Computed values

Q: What does vdW-DF3-opt2 give for monoclinic Tl₂Al₂SeS₃ (#12) (remark: doubtful: it includes the strain energy of another functional's geometry)?
A: The ΔHf is -0.9 eV atom⁻¹.

Q: What does DFT (PBEsol) give for anticotunnite Li₂O ((100) plane strained biaxially by -1.5%)?
A: The average electron effective mass is 0.80 m_0.

Q: What does HLE17 give for orthorhombic LaCoSi₂ (#63)?
A: The electronic density of states near the Fermi level (within about 0.2 eV) is 0.589 states/eV per atom, the electron spin polarization in an energy window around EF is 8.61 % and the maximum atom-resolved spin moment is 0.783 Bohr magnetons.

Q: What does AM05 give for hcp Sn (#194)?
A: The electronic density of states near the Fermi level (within about 0.2 eV) is 0.513 states/eV per atom and the mean carrier speed at the Fermi energy is 12.52 10⁵ m/s.

Q: What does DFT (r2SCAN) give for triclinic BaCaHgP₂ (#1) (P1 ordering, 57% unlike pairs)?
A: The crystal density is 5.386 g cm⁻³, the avg. NN distance rNN is 2.789 Å, the a-axis lattice constant is 8.504 Å, the unit-cell edge length b is 8.510 Å and the unit-cell parameter c is 8.796 Å.

Q: What does DFT (r2SCAN) give for Cs2CdAsH (P21/m)?
A: The average electron effective mass is 0.39 m_0.

Task: estimate the GFN1-xTB (tight binding) result for trigonal Ge₄SiC (#156) ((0001) plane strained biaxially by -3%).
Answer: atomic volume 19 Å3/atom

Task: estimate the DFT (PBEsol) result for monoclinic Zr₈Co₂N (#12) (+2.4% [010] uniaxial strain) (remark: doubtful: the average over energy may be far from the value at the Fermi level itself, and can even change the other way).
Answer: electronic density of states near the Fermi level (within about 0.4 eV) 0.945 states/eV per atom

Q: What does DFT (LDA) give for MnP2 (P6/mmm) (remark: not the ground state)?
A: The magnetization M is 0.0 Bohr magnetons per atom.

Task: estimate the GAM result for tetragonal Ir₈Li₃ZnGe₄ (#139).
Answer: calculated E_gap 0.0 eV

Q: What does DFT (r2SCAN) give for monoclinic Ag₂GeS₃ (#9)?
A: The calculated E_gap is 0.9 eV.
In the lab, Ag2GeS3 (Cmc21) shows a band gap of 1.98 eV (optical absorption edge).

Task: estimate the PET-OMat-S (machine-learned potential) result for cubic CePt (#221) (remark: without LO-TO splitting).
Answer: highest-frequency Γ mode without LO–TO splitting 82 1/cm

Task: estimate the HSE06+D3 result for C9H7P3 (P-1) (+1% biaxial strain in the (001) plane).
Answer: calculated Eg^dir 1.949 eV, elastic strain energy -0.370 meV atom⁻¹ and average in-plane stress (tensile positive) 0.084 GPa

Task: estimate the DFT (r2SCAN) result for orthorhombic Co₄Al₃Ni (#71).
Answer: ΔHf -0.4 eV atom⁻¹

Task: estimate the DFT (LDA) result for tetragonal FeNi₄Zn₂Sn (#123) (remark: not the ground state).
Answer: magnetization M 0.4 Bohr magnetons per atom

Task: estimate the hybrid DFT (HSE06) result for monoclinic SrCaNi₄F₁₂ (#12) ((001) plane strained biaxially by +1%).
Answer: maximum atom-resolved spin moment 1.792 Bohr magnetons, elastic strain energy 0.659 meV atom⁻¹ and average in-plane stress (tensile positive) 1.020 GPa

Task: estimate the DFT (r2SCAN) result for tetragonal HgBe₆Te₇ (#119).
Answer: crystal density 5.600 g cm⁻³, avg. NN distance rNN 2.486 Å, a-axis lattice constant 4.071 Å, unit-cell parameter c 41.08 Å and mean distance between the beryllium site and the 4 closest atoms 2.466 Å

Q: What does DFT (PBEsol) give for W2Ru5Cu (Amm2)?
A: The elastic-constant Debye temperature TD is 459.0 K.

Q: What does DFT (PBEsol) give for trigonal MgDy₂S₃ (#164)?
A: The magnetization M is 1.5 Bohr magnetons per atom.

Task: estimate the rev-vdW-DF2 result for Ba5Sr3Ca2Zn2 (I4mm) (I4mm order with 53% unlike pairs).
Answer: electronic density of states near the Fermi level (within about 0.4 eV) 1.241 states/eV per atom

Q: What does rVV10 give for rhombohedral C₄F₆ (#166) (remark: doubtful: two programs disagree under rVV10)?
A: The atomic volume is 13 Å3/atom.

Task: estimate the DFT (r2SCAN) result for orthorhombic RuNiCu₅Al (#25).
Answer: a-axis lattice constant 4.164 Å, unit-cell edge length b 5.162 Å, unit-cell parameter c 4.446 Å, crystal density 8.767 g cm⁻³, avg. NN distance rNN 2.505 Å and shortest Al–neighbor distance in the first coordination shell 2.537 Å

Q: What does TPSS give for hexagonal Au₂SnSb (#187)?
A: The electronic density of states near the Fermi level (within about 0.2 eV) is 0.418 states/eV per atom.

Q: What does DFT (PBEsol) give for Ba2NiWO6 (Fm-3m)?
A: The a-axis lattice constant is 8.009 Å, the crystal density is 7.928 g cm⁻³ and the avg. NN distance rNN is 2.127 Å.
When Ba2NiWO6 (Fm-3m) is measured, a = 8.066 Å (diffraction).

Task: estimate the SevenNet-l3i5 (machine-learned potential) result for Mn3Ag11 (C2/m).
Answer: VRH shear modulus G 22.77 GPa, polycrystalline Young's modulus (Hill) 63.55 GPa, isotropic Poisson ratio (VRH) 0.396, longitudinal sound velocity vl (polycrystalline) 3.791 km s⁻¹, polycrystalline shear wave velocity 1.575 km s⁻¹ and elastic-constant Debye temperature TD 204.5 K

Q: What does hybrid DFT (HSE06) give for rhombohedral HgCd₃Te₄ (#160)?
A: The calculated Eg^dir is 0.910 eV.
Experimentally, Cd0.75Hg0.25Te (alloy, F-43m) has an optical gap of 1.03 eV (film, electrodeposited, annealed at 300 C, optical absorption).

Q: What does DFT (PBEsol) give for tetragonal MnAu₄Mg₃ (#139)?
A: The crystal density is 11.34 g cm⁻³, the avg. NN distance rNN is 2.775 Å, the a-axis lattice constant is 4.558 Å, the unit-cell parameter c is 12.90 Å and the average first-shell bond length around the Mg site is 2.942 Å.

Task: estimate the DFT (r2SCAN) result for triclinic Sr₄PSbICl (#2) (P2/m ordering).
Answer: atomic volume 36 Å3/atom

Q: What does DFT (LDA) give for NiAs-type MgTe (P63/mmc) (+0.5% uniaxial strain along [1-100])?
A: The hole eff. mass (directional harmonic avg.) is 0.277 m_0, the elastic strain energy is 0.124 meV atom⁻¹ and the uniaxial stress (tension positive) is 0.309 GPa.

Task: estimate the DFT (r2SCAN) result for orthorhombic BaZn₂ (#74).
Answer: bulk modulus B0 31 GPa

Q: What does PET-OMat-S (machine-learned potential) give for tetragonal HfRhCuZn (#119)?
A: The VRH shear modulus G is 27.57 GPa, the polycrystalline Young's modulus (Hill) is 77.98 GPa, the C11 is 155.5 GPa, the C12 is 152.2 GPa, the C13 is 136.5 GPa and the C33 is 208.7 GPa.

Task: estimate the HSE06+D3 result for trigonal InSeI (#156) (remark: doubtful).
Answer: hole eff. mass (directional harmonic avg.) 1.119 m_0